Calculated properties

compound & space group & case & method & remark & result & expt. \\
\hline
InGaSeTe & P3m1, #156 & - & PBE+D3(BJ) & - & cell volume per atom 29.6 Å3/atom & - \\
Zn$_{7}$S$_{6}$Se & Imm2, #44 & - & GGA-PBEsol & - & formation energy -0.79 eV per atom & - \\
ordered Sc$_{0.75}$Al$_{0.25}$N & Cmmm, #65 & - & GGA-PBE & - & cell volume per atom 10.8 Å3/atom & - \\
rhombohedral Sb & - & -1% (0001) biaxial strain & GGA-PBEsol & - & elastic strain energy 1.979 meV per atom; ⟨σ$_{∥}$⟩ (tension positive) -0.993 GPa & - \\
Ti$_{4}$Ta$_{3}$VC$_{8}$ & C2/m, #12 & +2.4% strain applied along the [001] axis & GGA-PBE & - & elastic strain energy 8.160 meV per atom; uniaxial tensile stress (negative in compression) 10.84 GPa & - \\
SnSi3 & P3m1 & on the lattice of GeSi3 & r²SCAN & - & ⟨d$_{NN}$⟩ 2.344 Å; average of the 4 shortest interatomic distances from the Sn site 2.448 Å & - \\
CaMn$_{5}$Ir$_{2}$ & Amm2, #38 & - & GGA-PBE & doubtful & formation energy 0.26 eV per atom & - \\
Zr2GeO6 & P-3m1 & - & LAK & - & conduction-band effective mass 1.38 mₑ & - \\
zinc-blende GaN & - & - & PET-MAD-S 1.6 (machine-learned potential) & - & formation energy -0.67 eV per atom & GaN (P63mc): formation enthalpy = -160 kJ/mol \\
ordered Hf$_{1.5}$Zr$_{1.5}$N$_{2}$ & Cm, #8 & +2% strain applied along the [001] axis & GGA-PBE & - & mean density of states in a window of roughly ±0.2 eV centred on E$_{F}$ 0.437 states/eV per atom & - \\
MgZnAl$_{4}$O$_{8}$ & F-43m, #216 & +1.2% (001) biaxial strain & rigid-ion Morse (force field) & - & elastic strain energy 1.744 meV per atom; ⟨σ$_{∥}$⟩ (tension positive) 2.457 GPa & - \\
KLaHf$_{2}$O$_{6}$ & C2/m, #12 & - & GGA-PBE & - & crystallographic density D$_{x}$ 5.466 g/cm³; ⟨d$_{NN}$⟩ 2.109 Å; a 11.89 Å; lattice constant b 5.754 Å; unit cell dimension c 6.066 Å; lattice parameter β (conventional cell) 112.5 deg & - \\
MnCoNi$_{2}$ & Pmmm, #47 & - & WC & - & mean density of states in a window of roughly ±0.4 eV centred on E$_{F}$ 1.282 states/eV per atom; largest local magnetic moment (spin contribution) 2.933 μ_B & - \\
2H-WSe2 & P63/mmc & +3% uniaxial strain along [11-20] & GFN1-xTB (tight binding) & without LO-TO splitting & ω$_{max}$(Γ) 306 cm-1 & unstrained WSe2 (P63/mmc): highest zone-centre phonon = 310 cm⁻¹ (resonant Raman scattering) \\
perovskite SrBiO$_{3}$ & - & +4.5% (001) biaxial strain & PET-OMAD-S (machine-learned potential) & - & elastic strain energy 41.13 meV per atom; ⟨σ$_{∥}$⟩ (tension positive) 9.071 GPa & - \\
KBiTi$_{2}$O$_{6}$ & Pmm2, #25 & - & DFT-LDA & - & conduction-band effective mass 0.97 mₑ & - \\
GeCO$_{4}$ & P2$_{1}$, #4 & - & PBE+D3 & - & conduction-band effective mass 0.61 mₑ & - \\
cubic BaZrO3 & Pm-3m & - & DFT-LDA & doubtful & harmonic mean of the directional hole effective masses 1.182 mₑ & - \\
ScNaF4 & R-3m & +2.4% uniaxial strain along [0001], other dimensions held & GGA-PBE & - & elastic strain energy 1.073 meV per atom; uniaxial tensile stress (negative in compression) 1.849 GPa & - \\
PbC & P6$_{3}$/mmc, #194 & - & r²SCAN & doubtful: it includes the strain energy of another functional's geometry & relative total energy (R-3m phase taken as zero) 958.8 meV per atom & - \\
RhCo & Pm-3m, #221 & - & GGA-PBE & - & formation energy 0.16 eV per atom & - \\
rock-salt InN & Fm-3m & - & DFT-LDA & - & cell volume per atom 12.3 Å3/atom & InN (P63mc): volume = 15.39 Å³/atom (diffraction) \\
TiWO5 & Pmn21 & -2.4% biaxial strain in the (001) plane & GGA-PBE & - & cell volume per atom 13.2 Å3/atom & - \\
MoReS$_{4}$ & - & freestanding sheet & DFT-LDA & - & mean density of states in a window of roughly ±0.2 eV centred on E$_{F}$ 0.555 states/eV per atom & - \\
ZrO$_{2}$ & Pca2$_{1}$, #29 & - & GGA-PBEsol & - & relative total energy (P21/c phase taken as zero) 18.48 meV per atom & - \\
PbZnS$_{2}$ & P-6m2, #187 & - & GGA-PBEsol & doubtful & conduction-band effective mass 0.23 mₑ & - \\
Mg$_{2}$SnCdO$_{4}$ & P4/mmm, #123 & - & MACE-MPA-0 (machine-learned potential) & - & formation energy -1.70 eV per atom & - \\
ordered Si$_{0.5}$Ge$_{0.5}$ & Pmma, #51 & - & MACE-MPA-0 (machine-learned potential) & - & cell volume per atom 21.7 Å3/atom & - \\
Nb2Mo2CAs3 & P3m1 & - & SCAN & doubtful: it includes the strain energy of another functional's geometry & formation energy -0.31 eV per atom & - \\
ordered Ta$_{0.6}$Nb$_{0.4}$C & C2/m, #12 & - & GGA-PBEsol & - & minimum first-shell distance around Ta 2.209 Å; distance from Ta to its farthest first-shell neighbor 2.225 Å & - \\
LiCrS$_{2}$ & C2/m, #12 & -0.8% (001) biaxial strain & GGA-PBEsol & - & distance from S to its farthest first-shell neighbor 2.557 Å; ε$_{zz}$ (z normal to the (001) plane) 0.490 % & - \\
Ta$_{2}$NbWC$_{4}$ & P-6m2, #187 & -3% (0001) biaxial strain & r²SCAN & - & mean density of states in a window of roughly ±0.2 eV centred on E$_{F}$ 0.598 states/eV per atom; elastic strain energy 47.51 meV per atom; ⟨σ$_{∥}$⟩ (tension positive) -23.52 GPa & - \\